First-principles data

CoTe2 (space group Pa-3) / LAK / calculated band gap 0.0 eV; vs lab value: CoTe2 (Pnnm): band gap = 0 eV (a metal, no gap)
B3 TiC / HSE06 / calculated band gap 1.1 eV
cubic Rb2MoO4 (space group Fd-3m, cubic) / PET-OMAD-S (machine-learned potential) / bulk modulus B0 35 GPa
HfVS4, ultrathin sheet, -1.6% in-plane uniaxial strain perpendicular to the shortest lattice vector / LDA / average DOS within approximately ±0.2 eV of the Fermi level 0.573 states/eV per atom / spin polarization near EF 42.53 % / maximum local spin moment 0.689 μ_B